| Formula | Space group | Functional | Volume [Å³ per atom] | expt. |
|---|---|---|---|---|
| hcp Ho | P63/mmc | PBEsol, at 300 K with vibrations, on the crystal relaxed again in that | 29.8 | volume 31.12 Å³/atom (diffraction) |